DFT results

Calculations on CoCu2SiO4 (space group I-42m) with DFT-PBE yield an atomic volume of 11 Å³/atom.
With DFT-PBEsol, we obtain for NiPd2Mn (space group Pmm2) an atomic volume of 13 Å³/atom.
With MACE-MPA-0 (machine-learned potential), we obtain for CuAu-I-type Ga2AsSb ((001)-plane biaxial strain: +1.2%) an atomic volume of 27 Å³/atom.
In the lab, SnPtTi (F-43m) shows a volume of 19.48 Å³/atom (diffraction). With DFT-PBE, we obtain for half-Heusler SnPtTi (space group F-43m) an atomic volume of 20 Å³/atom.
Calculations on HfIn2SiO7 (space group Cm) with DFT-PBEsol yield an atomic volume of 14 Å³/atom.
Calculations on GeSi3 (space group R3m) ((0001)-plane biaxial strain: +3%) with r²SCAN+rVV10 yield an atomic volume of 22 Å³/atom.
Experimentally, K3Bi (P63/mmc) has a volume of 45.17 Å³/atom (diffraction). With PET-OMAD-S (machine-learned potential), we obtain for hexagonal K3Bi (space group P63/mmc) an atomic volume of 44 Å³/atom.
Calculations on TiZrPb2O6 (space group Pmm2) ((010)-plane biaxial strain: +2.4%) with DFT-PBE yield an atomic volume of 15 Å³/atom.